Computed values

Within SOGGA11-X, In₂Al₆AsPSb₆ (No. 8) is found to have a theoretical min. direct gap of 2.288 eV.

In the lab, C10H20N6NiO8S2 (P-1) at ambient pressure shows a volume of 9.36 Å³/atom (293 K, diffraction). Within r2SCAN+D3(BJ), C10H20N6NiO8S2 (P-1) (at 1 GPa) is found to have a volume per atom of 8.6 Å³ per atom.